calcium hexaboride (space group Pm-3m), -2.25% uniaxial strain along [001] by DFT-PBE -> elastic strain energy 7.392 meV per atom, axial stress under uniaxial loading (tensile positive) -10.25 GPa
MgCdTe2 (space group I-42d), +2% uniaxial strain along [001] by DFT-PBEsol -> volume per atom 33.9 Å³/atom
tetragonal Ruddlesden-Popper Sr3Hf2O7, -1.6% biaxial strain in the (001) plane by DFT-r2SCAN -> conduction-band effective mass 0.50 m₀
InS (space group C2/m), +0.5% biaxial strain in the (001) plane by r²SCAN+rVV10 -> lowest zone-center optical phonon frequency (negative if imaginary) 61.72 cm-1
Zn2HfSnO6 (space group R3), +0.8% biaxial strain in the (10-10) plane by HSE06@PBE -> calculated electronic band gap 4.21 eV
strontium magnesium niobate (space group P-3m1) by HSE06@PBE -> calculated smallest direct gap 4.891 eV
HfSn3O8 (space group P-42m) by PET-OMAD-S (machine-learned potential) -> volume per atom 11.3 Å³/atom
bismuth sodium titanate (space group P4mm), +1.5% biaxial strain in the (001) plane by DFT (LDA) (remark: doubtful) -> conduction-band effective mass 0.79 m₀
tungsten(VI) oxide (space group P4/nmm) by DFT (LDA) (remark: doubtful) -> conduction-band effective mass 0.23 m₀ [measured: WO3 (P21/c): electron mass 0.9 m_e (298 K, approximate value)]
zinc-blende CdS (space group F-43m) by PET-OMAD-S (machine-learned potential) -> volume per atom 24.7 Å³/atom [measured: volume 24.81 Å³/atom (diffraction)]
TiSi4C5 (space group R3m), -2% biaxial strain in the (0001) plane by PET-MAD-S 1.6+D3(BJ) (machine-learned potential) -> elastic strain energy 14.65 meV per atom, average in-plane stress (tensile positive) -11.21 GPa
TaGe (space group P63/mmc) by revPBE -> volume per atom 22.6 Å³/atom
spinel CdY2Se4, +2.25% shear strain between [110] and [001] by CHGNet 0.3.0 (machine-learned potential) -> elastic strain energy 0.397 meV per atom, shear stress τ 0.191 GPa
NbZrCN (space group P4/mmm), at 12 GPa by DFT-PBEsol -> volumetric change -3.748 %
Al4TeSe2S, free-standing 2D crystal, +3% biaxial strain in its plane by DFT (LDA) -> elastic strain energy 14.34 meV per atom, average in-plane stress (tensile positive) 2.462 N/m
BST50 (space group Pm), +1.2% biaxial strain in the (001) plane by DFT-PBEsol -> conduction-band effective mass 0.72 m₀
β-InSe (space group P63/mmc) by PBE+D3(BJ) (remark: without LO-TO splitting) -> highest Γ-point phonon frequency 223 cm-1 [measured: highest zone-centre phonon 227 cm⁻¹ (micro-Raman at room temperature)]
Tl4C2Ge (space group R3m) by rev-vdW-DF2 -> mass density 9.403 g/cc, average nearest-neighbor distance 2.531 Å, cell parameter a 3.706 Å, cell length c 40.71 Å, d_avg (Tl site to first-shell neighbours) 2.472 Å
NaBiZr2O6 (space group Fm-3m) by MACE-MPA-0 (machine-learned potential) -> isotropic aggregate VP 6.454 km s⁻¹, S-wave velocity of the polycrystalline material 3.251 km s⁻¹, elastic-constant Debye temperature TD 446.0 K
K2Hf2O5 (space group Pnna), -1.5% biaxial strain in the (001) plane by DFT-PBEsol -> volume per atom 14.6 Å³/atom
InGaN2 (space group P4/mmm), at 5 GPa by TPSS (remark: doubtful) -> average DOS within approximately ±0.2 eV of the Fermi level 0.087 states/eV per atom
hafnium orthosilicate (space group C2) by DFT-r2SCAN (remark: doubtful) -> hole effective mass (harmonic mean over directions) 2.144 m₀
MnCo2Pt (space group Pmm2) by PET-OMat-S (machine-learned potential) -> lowest zone-center optical phonon frequency (negative if imaginary) 111.5 cm-1
WTiSi4 (space group C2/m) by BLYP -> average DOS within approximately ±0.2 eV of the Fermi level 0.359 states/eV per atom
cubic perovskite BiAlO3, at 2 GPa by DFT-PBEsol -> volume per atom 10.5 Å³/atom
trigonal selenium (space group P3221) by r²SCAN+D3(BJ) -> calculated electronic band gap 0.66 eV [measured: band gap 1.8 eV (hexagonal selenium, quoted experimental value)]
zinc-blende SnGe by DFT-PBEsol -> bulk modulus 52 GPa
hafnium titanate (space group C2/m), +0.8% biaxial strain in the (001) plane by DFT-PBEsol -> elastic strain energy 1.329 meV per atom, average in-plane stress (tensile positive) 2.338 GPa
zinc-blende indium(III) antimonide (space group F-43m) by CHGNet 0.3.0 (machine-learned potential) -> elastic stiffness c11 38.84 GPa, elastic stiffness c12 39.44 GPa, elastic stiffness c44 -0.41 GPa [measured: C11 66.08 GPa (zinc blende, 300 K), C12 37.35 GPa (zincblende, 298 K), C44 30.2 GPa (single crystal, 300 K)]
Ga6P5As (space group Pmm2), +0.8% biaxial strain in the (100) plane by DFT-PBE -> cell parameter a 3.908 Å, b lattice parameter 11.86 Å, cell length c 5.579 Å, mass density 4.163 g/cc, average nearest-neighbor distance 2.400 Å, minimum first-shell distance around P 2.391 Å
MgCd2Se3 (space group I-4m2) by PBE+D3 -> formation energy per atom -0.81 eV atom⁻¹
SnHgSeTe (space group Pmm2), -2% uniaxial strain along [001] by DFT-r2SCAN -> cell parameter a 4.456 Å, b lattice parameter 5.787 Å, cell length c 4.469 Å, mass density 7.577 g/cc, average nearest-neighbor distance 2.847 Å, minimum first-shell distance around Sn 2.894 Å